Calculated properties

crystal  space group  system  functional  remark  theoretical band gap Eg [eV]  experiment
RbKCa2F6  Fm-3m  +3% uniaxial strain along [001], other dimensions held  WC  -  6.37  -
Cl4 Ge1 Sr1  P4/nmm, No. 129  -  rev-vdW-DF2  -  3.04  -
Br1 In2 Sb1  Cm, No. 8  -  GGA-PBEsol  -  0.34  -
Ca3CrN3  P63/m  at 5 GPa  GGA-PBE  -  0.00  -
Al1 Ga1 P1 Sb1  P3m1, No. 156  -  HSE06@PBE  -  0.76  -
C2 Sr1  C2/c, No. 15  constrained to the CaC2 lattice  RPBE  -  1.77  -
Hf2 O6 Rb1 Sc1  Amm2, No. 38  under 7.5 GPa pressure  GGA-PBE  -  3.47  -
Janus SnSSe  P3m1  -1.2% biaxial strain in the (0001) plane  PBE+D3(BJ)  -  0.74  SnSSe (alloy, P-3m1): band gap 1.59 eV (nanostructure, diffuse reflectance)
Ge2 Si1 Sn1  Pmm2, No. 25  ε_biax = -3% in the (010) plane, all other strains zero  r2SCAN0  doubtful: the step to a band edge, which was taken from another method's bands, may not hold here  1.09  -
Hf1 O4 Ti1  Cm, No. 8  -  HSE  -  4.70  Hf1 O4 Ti1 (orthorhombic, Pbcn): optical gap 3.42 eV (film, annealed, indirect allowed transition, XPS Hf:Ti 0.38:0.62, optical absorption)
S4 V1 W1  P-6m2, No. 187  -  WC  -  0.00  -
Fe1 Na3 O4  Pmn2_1, No. 31  under biaxial strain of +1.6% in the (001) plane  HSE03  -  1.76  -